{"compound": "orthorhombic Ge4 Te1 Y5", "space_group": "Pmmn", "method": "DFT-PBEsol", "net magnetic moment μ [μB per atom]": 0.00}
{"compound": "tetragonal manganese rhodium antimonide MnRhSb", "space_group": "P4/nmm", "expt.": "MnRhSb (C1_b half-Heusler, F-43m): saturation moment per atom = 1.21 μB", "method": "DFT-r2SCAN", "remark": "the magnetic order is undecided", "maximum local magnetic moment [μB]": 4.12, "magnetization [T]": 0.00, "magnitude of the spin polarization at the Fermi level [%]": 0.00, "energy advantage of parallel spin alignment over the best alternative arrangement [meV per magnetic atom]": -1}
{"compound": "monoclinic C1 Nb3 Si3 W2", "space_group": "C2/m", "method": "r2SCAN+rVV10", "bulk modulus B [GPa]": 240}
{"compound": "In2(CN2)3", "space_group": "P-31m", "method": "DFT-r2SCAN", "formation energy [eV per atom]": 0.06}
{"compound": "triclinic Ba1 Ca1 Li4 N6 Si2 Sr1", "space_group": "P1", "system": "(101̄) surface plane", "method": "DFT-r2SCAN", "remark": "may be polar", "surface formation energy [J/m²]": 0.88}
{"compound": "Bi(TeO3)I", "space_group": "Pnma", "method": "r2SCAN+D4", "formation energy [eV per atom]": -1.06}
{"compound": "monoclinic nickel palladium telluride NiPd₂Te₄", "space_group": "C2/m", "method": "DFT-r2SCAN", "volume per atom [Å³/atom]": 22.2}
{"compound": "SrNdON", "space_group": "P4/nmm", "method": "DFT-r2SCAN", "remark": "4f moments left out", "net magnetic moment μ [μB per atom]": 0.00}
{"compound": "hexagonal barium tungsten nitride BaW₃N₆", "space_group": "P6₃/mcm", "method": "r2SCAN+rVV10", "remark": "the magnetic order is undecided", "net magnetic moment μ [μB per atom]": 0.23}
{"compound": "orthorhombic intermetallic LaNiIr", "space_group": "Imma", "system": "(001) surface plane, spin polarisation off", "method": "DFT-r2SCAN", "work function [eV]": 3.07}
{"compound": "orthorhombic As1 Cu1 Te1", "space_group": "Pnma", "method": "r2SCAN+rVV10", "formation energy [eV per atom]": -0.05}
{"compound": "rhombohedral Au1 Ca2 Cl1 O2", "space_group": "R3̄m", "method": "DFT-r2SCAN", "shear modulus [GPa]": 23, "Young's modulus E [GPa]": 62}
{"compound": "rhombohedral silver vanadium oxide AgVO₃", "space_group": "R3m", "method": "r2SCAN+U", "formation energy [eV per atom]": -1.64}
{"compound": "cubic rhodium iridium phosphide RhIrP", "space_group": "Fm3̄m", "system": "(331) surface plane", "method": "DFT-r2SCAN", "work function [eV]": 4.86}
{"compound": "monoclinic Hf2 Pb1 S4 Se2 Sn1", "space_group": "P2₁/c", "method": "r2SCAN+rVV10", "formation energy [eV per atom]": -1.29}
{"compound": "hexagonal zinc tungsten nitride Zn₃WN₄", "space_group": "P6₃mc", "system": "start: r²SCAN", "expt.": "Zn3WN4 (Pmn21): band gap = 4.0 eV (powder, diffuse reflectance)", "method": "GW (G₀W₀@r2SCAN)", "calculated electronic band gap [eV]": 3.88}
{"compound": "LiInSiO₄ olivine", "method": "DFT-HSE06", "calculated smallest direct gap [eV]": 5.12, "calculated Eg^SOC [eV]": 5.10, "ρ_calc [g/cm3]": 4.59, "formation energy with respect to competing phases [meV/atom]": -8}
{"compound": "triclinic N1 Na1 S25 Ta4 Ti9", "space_group": "P1", "system": "(001) surface plane", "method": "DFT-r2SCAN", "surface formation energy [J/m²]": 0.06}
{"compound": "BaBi3", "space_group": "Pm-3m", "method": "DFT-r2SCAN", "net magnetic moment μ [μB per atom]": 0.00}
{"compound": "Bi2MgO4", "space_group": "C2/m", "method": "DFT-r2SCAN", "bulk modulus B [GPa]": 59}
{"compound": "rhombohedral Ge1 Rh1 S4 Tl1", "space_group": "R3̄", "method": "DFT-HSE06", "calculated electronic band gap [eV]": 1.93}
{"compound": "tetragonal intermetallic CaIr", "space_group": "I4₁/amd", "method": "DFT-r2SCAN", "net magnetic moment μ [μB per atom]": 0.00}
{"compound": "Au3Cd3In4", "space_group": "Im-3m", "system": "no spin", "method": "DFT-r2SCAN", "formation energy [eV per atom]": -0.23}
{"compound": "orthorhombic I2 O1 Ti1", "space_group": "Cmc2₁", "method": "DFT-HSE06", "calculated smallest direct gap [eV]": 2.90, "calculated Eg^SOC [eV]": 2.73}
{"compound": "monoclinic Se5 Te1 W3", "space_group": "Cm", "method": "QSGW with the vertex", "Eg (QSGW with vertex corrections) [eV]": 1.42, "smallest direct gap in vertex-corrected quasiparticle self-consistent GW [eV]": 1.59}
{"compound": "cubic CaSiO₃ perovskite", "expt.": "density = 4.23 g/cm³ (perovskite, 298 K)", "method": "DFT-r2SCAN", "ρ_calc [g/cm3]": 4.24, "formation energy with respect to competing phases [meV/atom]": 195, "atomization energy per atom [eV per atom]": 6.14}
{"compound": "rhombohedral ordered CaTe₀.₅S₀.₅", "space_group": "R3̄m", "system": "neutral S vacancy (V(S)), S-rich limit", "method": "r2SCAN+rVV10", "formation energy E_f [eV]": 5.40}
{"compound": "hexagonal C1 Sb3 Sr2 Th3", "space_group": "P6₃/mcm", "system": "(0001) surface plane", "method": "DFT-r2SCAN", "surface formation energy [J/m²]": 0.73}
{"compound": "Mg2CdZnTe4", "space_group": "I-4", "method": "DFT-HSE06", "calculated smallest direct gap [eV]": 2.53}
{"compound": "hexagonal As1 C3 Zr4", "space_group": "P6₃/mmc", "system": "(0001) surface plane", "method": "DFT-r2SCAN", "work function [eV]": 5.59}
{"compound": "rhombohedral Ir4 K1 O24 Sr7 Ta4", "space_group": "R3", "method": "DFT-r2SCAN", "remark": "the magnetic order is undecided", "net magnetic moment μ [μB per atom]": 0.02}
{"compound": "trigonal ordered Ba₀.₁Ca₀.₉Ir₂", "space_group": "P3̄m1", "method": "DFT-r2SCAN", "formation energy [eV per atom]": -0.49}